With r2SCAN+U, we obtain for orthorhombic perovskite TmNiO3 a V/N of 10.3 Å^3/atom. As measured, TmNiO3 (P21/c) has a volume of 10.44 Å³/atom (diffraction).

Calculations on HfTiFe (Imma) with r2SCAN yield an interband ε2 at 0.5 eV of 55, an interband ε2 at 0.75 eV of 56, an interband ε2 at 1 eV of 47, an interband ε2 at 1.25 eV of 35, an interband ε2 at 1.5 eV of 30 and an interband ε2 at 2 eV of 28.

With r2SCAN+rVV10, we obtain for La3SnSb2 (Immm) a mean imaginary dielectric constant ε₂ due to interband transitions at wavelengths of 800 to 2500 nm of 13.

With r2SCAN+rVV10, we obtain for FeC6N6H4 (P2_1/c) an average atomic basin volume of iron from Bader analysis of 7.8 Å3, an average atomic basin volume of carbon from Bader analysis of 10.6 Å3, an average atomic basin volume of nitrogen from Bader analysis of 22.8 Å3 and an average atomic basin volume of hydrogen from Bader analysis of 1.9 Å3.

With r2SCAN, we obtain for Th4P3S (R-3m) an interband ε2 at 3 eV of 3.9 and an interband ε2 at 5 eV of 10.

With r2SCAN, we obtain for Sr2PbF6 (Immm) a distance to the convex hull of 0.0 meV per atom, a cohesive energy (E_coh) of 4.98 eV/atom, a mass per unit volume of 5.53 g/cc and a spin-orbit-corrected formation energy per atom of -3.638 eV/atom.

Calculations on LaRhAgSn2 (P4/nmm) with r2SCAN yield a L* value of 73, a CIE a* of -1, a CIELAB b* of 6 and a C* of 6.

With r2SCAN, we obtain for Y2CuAu4Al3 (P-4m2) a per-atom electron population of the occupied Y(4d) states of 2.0, an occupied Y 4d band centre relative to EF of -2.32 eV, a per-atom electron population of the occupied Cu(3d) states of 9.7, an occupied Cu 3d band centre relative to EF of -2.56 eV, a per-atom electron population of the occupied Au(5d) states of 9.6 and an occupied Au 5d band centre relative to EF of -5.49 eV.

With r2SCAN+rVV10, we obtain for Eu5Bi3 (P6_3/mcm) an occupied Bi 6p band centre relative to EF of -2.19 eV.

Calculations on RbK2OF (P2_1/m) with r2SCAN yield an electron DOS effective mass of 0.56 m_0, an effective DOS Nc (T = 300 K) of 1.1e+19 per cm³, a CB1–CB2 separation of 2.39 eV, a hole effective mass of 8.0 m_0, a hole DOS effective mass of 10 m_0 and a valence-band effective DOS at 300 K of 8e+20 per cm³.

Calculations on Ti6Mn5Co (Immm) with r2SCAN yield a V/N of 13.5 Å^3/atom.

Calculations on Fr5Rb3H8 (R-3m) with r2SCAN+rVV10 yield an electric field gradient (EFG) Vzz at rubidium nuclei of -1.71 ×10²¹ V/m², a ηQ(Rb) of 0.88, a magnitude of the Rb quadrupole coupling constant of 5.51 MHz and a highest Rb NQR frequency of 3.09 MHz.